As measured, bulk ZnPS3 (C2/m) has a band gap of 3.3 eV (optical absorption). HISS gives a sheet of ZnPS3 [P-1] (1 layer) a calculated energy gap of 4.81 eV.